With DFT (LDA), we obtain for VSnSe₄ (Pc, #7) a near-Fermi-level density of states (DOS, window half-width ≈ 0.4 eV) of 0.466 states/eV per atom, a spin polarization P close to the Fermi level of 57.52 % and a maximum atom-resolved spin moment of 1.255 Bohr magnetons.
Calculations on Pt₈Co₅Fe₃ (Amm2, #38) with PET-OMat-S (machine-learned potential) yield a volume per atom of 13.2 Å^3/atom.
With DFT (LDA), we obtain for NbTiSr₂O₆ (P4/mmm, #123) a volume per atom of 12.1 Å^3/atom.
With DFT-r2SCAN, we obtain for TiHfSn₂O₆ (I4mm, #107) (remark: without LO-TO splitting) an ω_max(Γ) of 831 cm⁻¹.
Calculations on Sn₂GeSiO₈ (Cmmm, #65) (-3% uniaxial strain parallel to [010]) with DFT-PBEsol yield an a of 6.343 angstrom, a unit-cell parameter b of 6.297 angstrom, a lattice parameter c of 6.075 angstrom, a theoretical density of 6.380 g/cm³, a mean nearest-neighbour distance of 1.854 angstrom and a shortest Si nearest-neighbour distance of 1.776 angstrom.
With DFT-PBE, we obtain for Ge₇C (P3m1, #156) a volume per atom of 21.1 Å^3/atom.
With DFT-PBE, we obtain for Co₈MoNbTa₂ (P3m1, #156) (+1.6% uniaxial strain parallel to [0001]) a mean lateral strain ε_lat of -0.432 %.
Calculations on Ni₂Ir₂SiGe (P3m1, #156) (at a pressure of 2.5 GPa) with DFT-r2SCAN yield a near-Fermi-level density of states (DOS, window half-width ≈ 0.2 eV) of 0.572 states/eV per atom.
Calculations on FeMg₂SrH₈ (P3̄m1, #164) with optB88-vdW yield a theoretical band gap of 1.75 eV.
Calculations on Ga4Al3As7 (Cm) (Cm order with 52% unlike pairs) with MACE-MPA-0 (machine-learned potential) yield a volume per atom of 23.5 Å^3/atom.
With r2SCAN+rVV10, we obtain for CrInO₃ (R3c, #161) ((101̄0) in-plane biaxial strain of +2%) a maximum atom-resolved spin moment of 2.900 Bohr magnetons. Experimentally, unstrained CrInO3 (Pnma) has an ordered moment of 2.5 μB (for Cr, 1.5 K, neutron powder diffraction).
Calculations on GaAlNP (Pmm2) (+1.5% uniaxial strain along [100]) with PET-OMAD-S (machine-learned potential) yield a strain-induced change in total energy of 2.380 meV/atom and a uniaxial stress (+ tensile, − compressive) of 3.302 GPa.
Calculations on MoW₂NbTe₈ (P3m1, #156) (at a pressure of 4 GPa) with rev-vdW-DF2 yield an a of 3.506 angstrom, a lattice parameter c of 26.77 angstrom, a theoretical density of 9.191 g/cm³, a mean nearest-neighbour distance of 2.730 angstrom and an average Te-site bond length (3 nearest neighbors) of 2.730 angstrom.
Calculations on 1T-SnSe2 (P-3m1) with DFT-r2SCAN yield a theoretical direct band gap of 1.208 eV. Experiment gives it a smallest direct gap of 1.62 eV (CdI2 type (C6), direct transition, optical absorption).
Calculations on In₄BSc₃N₈ (P3m1, #156) with DFT-PBEsol yield an electron band mass of 0.19 m0.
Calculations on tin(IV) nitride (I4̄3d, #220) (at a pressure of 20 GPa) with PET-OMAD-S (machine-learned potential) yield a volume per atom of 11.3 Å^3/atom.